We ran GFN1-xTB (tight binding) on ZnIn6GeN8 in P3m1 (+1.12% shear deformation between [1-100] and [0001]) and found that its energy difference ΔE with respect to the unstrained lattice is 0.145 meV per atom and its shear stress component is 0.254 GPa.
When Ga4P2AsSb in Pmm2 (-2% biaxial strain in the (100) plane) is calculated with GFN1-xTB (tight binding), the energy difference ΔE with respect to the unstrained lattice is 7.566 meV per atom and the avg. in-plane stress (+ = tension) is -2.466 GPa.
We ran DFT (PBEsol) on AlGaAs2 in Cm (Cm site ordering, fraction of unlike pairs = 44%) and found that its a-axis lattice constant is 14.91 angstrom, its length of lattice vector b is 4.015 angstrom, its cell parameter along the c axis is 9.578 angstrom, its density is 4.452 g/cc, its mean NN distance is 2.458 angstrom and its β (conventional cell) is 105.8 deg.
We ran MACE-MPA-0 (machine-learned potential) on CuAlC2O6 in R-3 (biaxial ε∥ = +1.5%, (0001) plane) and found that its mean atomic volume is 9.9 Å³/atom.
When a two-dimensional (2D) nanosheet of PtSe2 (same cell size and shape as PtS2) is calculated with hybrid DFT (HSE06), the computed minimum direct band gap is 1.996 eV.
As measured, BaTiO3 (Amm2) has a = 3.99, b = 5.669, c = 5.682 Å (diffraction, on the paper's own axes). As measured, unstrained BaTiO3 (P4mm) has a density of 6 g/cm³ (300 K). When orthorhombic BaTiO3 (biaxial ε∥ = +1.2%, (100) plane) is calculated with DFT (PBE), the a-axis lattice constant is 3.944 angstrom, the length of lattice vector b is 5.868 angstrom, the cell parameter along the c axis is 5.921 angstrom, the density is 5.652 g/cc, the mean NN distance is 2.058 angstrom and the shortest Ti nearest-neighbour distance is 1.838 angstrom.
When Si3N4 (P31c) is measured, the optical gap is 5.6 eV (powder, diffuse reflectance edge). When alpha-Si3N4 is calculated with DFT-LDA, the computed minimum direct band gap is 4.629 eV.
When La2NiGaSb4 in P-4m2 is calculated with DFT (PBE), the mean atomic volume is 25.6 Å³/atom.
Experiment gives unstrained PdSb2 (Pa-3) a volume of 22.45 Å³/atom (diffraction). We ran DFT (PBEsol) on PdSb2 in C2/c (biaxial ε∥ = -1.2%, (001) plane) and found that its mean atomic volume is 24.3 Å³/atom.
In the lab, GaAs (F-43m) shows a band gap of 1.4 eV (zincblende). We ran GW (G0W0@PBE) on zinc-blende GaAs in F-43m and found that its computed band gap is 0.62 eV.
We ran DFT (r2SCAN) on a two-dimensional (2D) nanosheet of Sn2SbPCl2 and found that its CBM effective mass is 0.14 mₑ.
We ran HSE06@PBE on Cd4S3Se in P-43m (+2% uniaxial strain along [110]) and found that its computed minimum direct band gap is 1.624 eV.